Calculated properties

Crystal; Space group; Case; measured; Theory; Result
aluminum antimonide; -; -; Poisson's ratio 0.33 (zincblende), longitudinal speed of sound 4.91 km/s, transverse speed of sound 2.84 km/s, Debye temperature 292 K; PET-OMAD-S (machine-learned potential); "Poisson's ratio νH in the Hill approximation 0.244; polycrystalline longitudinal sound velocity 4.519 km/s; isotropic aggregate VS 2.629 km/s; Debye temperature (elastic) 282.2 K"
cadmium telluride; -; +1.2% biaxial strain in the (001) plane; "unstrained CdTe (cubic, F-43m): Debye temperature 160 K; unstrained CdTe (zincblende, F-43m): Poisson's ratio 0.41, longitudinal speed of sound 3.35 km/s, transverse speed of sound 1.7 km/s (300 K)"; DFT (PBEsol); "Poisson's ratio νH in the Hill approximation 0.342; polycrystalline longitudinal sound velocity 3.186 km/s; isotropic aggregate VS 1.562 km/s; Debye temperature (elastic) 160.4 K"
trigonal zinc silicon nitride; P3m1, No. 156; +1% biaxial strain in the (10-10) plane; -; DFT (PBEsol); "Poisson's ratio νH in the Hill approximation 0.267; polycrystalline longitudinal sound velocity 7.899 km/s; isotropic aggregate VS 4.451 km/s; Debye temperature (elastic) 671.9 K"
rock-salt PbTe; Fm-3m; -; Poisson's ratio 0.256 (isotropic average of measured elastic constants), longitudinal speed of sound 2910 m/s (300 K, ultrasonic pulse-echo), transverse speed of sound 1600 m/s (NaCl type), Debye temperature 130 K (calorimetric, average over 20-260 K); DFT (PBEsol); "Poisson's ratio νH in the Hill approximation 0.247; polycrystalline longitudinal sound velocity 3.127 km/s; isotropic aggregate VS 1.811 km/s; Debye temperature (elastic) 185.8 K"
cubic K3IO; Pm-3m, No. 221; -; -; DFT (PBEsol); "Poisson's ratio νH in the Hill approximation 0.225; polycrystalline longitudinal sound velocity 3.685 km/s; isotropic aggregate VS 2.197 km/s; Debye temperature (elastic) 235.0 K"
cubic Laves phase SrPd2; Fd-3m; -; -; DFT (PBEsol); "Poisson's ratio νH in the Hill approximation 0.326; polycrystalline longitudinal sound velocity 4.193 km/s; isotropic aggregate VS 2.132 km/s; Debye temperature (elastic) 263.8 K"
aluminum arsenide; -; at 8 GPa; "AlAs (F-43m) at ambient pressure: Poisson's ratio 0.27, longitudinal speed of sound 5.7 km/s (approximate, derived from GaAs/AlAs superlattice line frequencies with elastic model, along growth axis, Raman folded acoustic phonons); AlAs (sphalerite, F-43m) at ambient pressure: Debye temperature 417 K"; DFT (PBEsol); "Poisson's ratio νH in the Hill approximation 0.329; polycrystalline longitudinal sound velocity 6.233 km/s; isotropic aggregate VS 3.148 km/s; Debye temperature (elastic) 381.9 K"
rock-salt strontium telluride; Fm-3m, No. 225; +1.2% biaxial strain in the (110) plane; -; DFT (PBEsol); "Poisson's ratio νH in the Hill approximation 0.238; polycrystalline longitudinal sound velocity 3.554 km/s; isotropic aggregate VS 2.084 km/s; Debye temperature (elastic) 207.2 K"
antifluorite Rb2O; Fm-3m; -; -; DFT (PBE); "Poisson's ratio νH in the Hill approximation 0.348; polycrystalline longitudinal sound velocity 2.945 km/s; isotropic aggregate VS 1.421 km/s; Debye temperature (elastic) 158.3 K"
zinc telluride; -; -; Poisson's ratio 0.3, longitudinal speed of sound 3.8 km/s (298 K), Debye temperature 225 K (cubic, single crystal); PET-OMAD-S (machine-learned potential); "Poisson's ratio νH in the Hill approximation 0.294; polycrystalline longitudinal sound velocity 3.750 km/s; isotropic aggregate VS 2.027 km/s; Debye temperature (elastic) 221.7 K"
potassium chloride; -; -; Poisson's ratio 0.29 (rocksalt), longitudinal speed of sound 3.88 km/s (sylvite), transverse speed of sound 2.175 km/s (295 K, Voigt-Reuss-Hill average of measured elastic constants), Debye temperature 240 K (from measurements near half the Debye temperature); r2SCAN meta-GGA; "Poisson's ratio νH in the Hill approximation 0.257; polycrystalline longitudinal sound velocity 4.009 km/s; isotropic aggregate VS 2.293 km/s; Debye temperature (elastic) 241.2 K"
vacancy-ordered double perovskite Cs2PbCl6; Fm-3m; -; -; DFT (PBEsol); "Poisson's ratio νH in the Hill approximation 0.273; polycrystalline longitudinal sound velocity 2.162 km/s; isotropic aggregate VS 1.207 km/s; Debye temperature (elastic) 126.8 K"
rock-salt titanium carbide; -; at 6 GPa; TiC (Fm-3m) at ambient pressure: Poisson's ratio 0.19, longitudinal speed of sound 10.12 km/s (ceramic, ultrasonic pulse-echo), transverse speed of sound 6.1 km/s (ceramic, 96% dense, pulse-echo ultrasonic), Debye temperature 923 K; DFT (PBEsol); "Poisson's ratio νH in the Hill approximation 0.223; polycrystalline longitudinal sound velocity 10.42 km/s; isotropic aggregate VS 6.227 km/s; Debye temperature (elastic) 962.8 K"
cubic Ti3CdC; Pm-3m, No. 221; -; -; DFT (PBEsol); "Poisson's ratio νH in the Hill approximation 0.220; polycrystalline longitudinal sound velocity 7.074 km/s; isotropic aggregate VS 4.239 km/s; Debye temperature (elastic) 569.5 K"
alpha-Sn; Fd-3m; -; "Debye temperature 210 K (gray, calorimetric, low-temperature limit); Sn (I41/amd): Poisson's ratio 0.34 (298 K), Vickers hardness 5 kgf/mm², transverse speed of sound 1.7 km/s; Sn (white, I41/amd): longitudinal speed of sound 3.3 km/s (298 K)"; DFT (PBEsol); "Poisson's ratio νH in the Hill approximation 0.285; empirically predicted hardness HV 3.193 GPa; polycrystalline longitudinal sound velocity 3.525 km/s; isotropic aggregate VS 1.932 km/s; Debye temperature (elastic) 196.4 K"
C15 ScNi2; -; -; -; DFT (PBEsol); "Poisson's ratio νH in the Hill approximation 0.309; polycrystalline longitudinal sound velocity 6.046 km/s; isotropic aggregate VS 3.176 km/s; Debye temperature (elastic) 447.8 K"
B1 lithium chloride; -; at 5 GPa; "LiCl (Fm-3m) at ambient pressure: Debye temperature 420 K (from measurements near half the Debye temperature); LiCl (rock salt, Fm-3m) at ambient pressure: Poisson's ratio 0.217 (300 K, Hill average of measured single-crystal constants, ultrasonic pulse), longitudinal speed of sound 5.273 km/s (295 K, Hill average of measured single-crystal constants, ultrasonic pulse), transverse speed of sound 3.108 km/s (300 K, Hill average of measured single-crystal constants, ultrasonic pulse)"; DFT (PBE); "Poisson's ratio νH in the Hill approximation 0.252; polycrystalline longitudinal sound velocity 6.331 km/s; isotropic aggregate VS 3.645 km/s; Debye temperature (elastic) 487.3 K"
rock-salt cesium iodide; -; -; CsI (CsCl type, Pm-3m): Poisson's ratio 0.26, longitudinal speed of sound 2.225 km/s (286 K, Hill average of single-crystal elastic constants, ultrasonic pulse), transverse speed of sound 1.276 km/s (286 K, Hill average of single-crystal elastic constants, ultrasonic pulse), Debye temperature 101 K (298 K, diffraction, X-ray Debye-Waller factors); DFT (PBEsol); "Poisson's ratio νH in the Hill approximation 0.306; polycrystalline longitudinal sound velocity 2.041 km/s; isotropic aggregate VS 1.078 km/s; Debye temperature (elastic) 93.82 K"
pyrite-type ruthenium disulfide; Pa-3, No. 205; -; -; DFT (PBEsol); "Poisson's ratio νH in the Hill approximation 0.226; polycrystalline longitudinal sound velocity 7.691 km/s; isotropic aggregate VS 4.577 km/s; Debye temperature (elastic) 619.0 K"
3C-silicon carbide; F-43m, No. 216; -; "Poisson's ratio 0.19 (β), microindentation hardness 25.5 GPa (β), longitudinal speed of sound 11.2 km/s (cubic), Debye temperature 1200 K (3C); SiC (phase not stated): transverse speed of sound 7.5 km/s (ceramic, 298 K, hot-pressed)"; DFT (PBEsol); "Poisson's ratio νH in the Hill approximation 0.170; empirically predicted hardness HV 28.25 GPa; polycrystalline longitudinal sound velocity 12.10 km/s; isotropic aggregate VS 7.629 km/s; Debye temperature (elastic) 1147 K"
antifluorite Li2Te; Fm-3m; +1.2% uniaxial strain along [111]; -; DFT (PBEsol); "Poisson's ratio νH in the Hill approximation 0.215; polycrystalline longitudinal sound velocity 3.839 km/s; isotropic aggregate VS 2.314 km/s; Debye temperature (elastic) 269.8 K"
zinc-blende InP; F-43m; -; Poisson's ratio 0.36, microindentation hardness 4.3 GPa (300 K), longitudinal speed of sound 4.99 km/s, transverse speed of sound 3.08 km/s, Debye temperature 420 K; DFT (PBEsol); "Poisson's ratio νH in the Hill approximation 0.292; empirically predicted hardness HV 4.873 GPa; polycrystalline longitudinal sound velocity 4.796 km/s; isotropic aggregate VS 2.599 km/s; Debye temperature (elastic) 294.0 K"
cubic boron nitride; F-43m, No. 216; +1% biaxial strain in the (111) plane; "BN (F-43m): Poisson's ratio 0.12 (single crystal, dense-aggregate value from single-crystal elastic constants); unstrained BN (zinc blende, F-43m): longitudinal speed of sound 16420 m/s, or 16.42 km/s (average calculated from measured elastic moduli), transverse speed of sound 11200 m/s (orientational average, inelastic X-ray scattering); unstrained BN (zincblende, F-43m): Debye temperature 1700 K (derived from infrared spectrum, infrared spectroscopy)"; DFT (PBEsol); "Poisson's ratio νH in the Hill approximation 0.113; polycrystalline longitudinal sound velocity 15.80 km/s; isotropic aggregate VS 10.44 km/s; Debye temperature (elastic) 1874 K"
antiperovskite Ni3InN; -; -; -; DFT (PBEsol); "Poisson's ratio νH in the Hill approximation 0.343; polycrystalline longitudinal sound velocity 5.830 km/s; isotropic aggregate VS 2.849 km/s; Debye temperature (elastic) 426.4 K"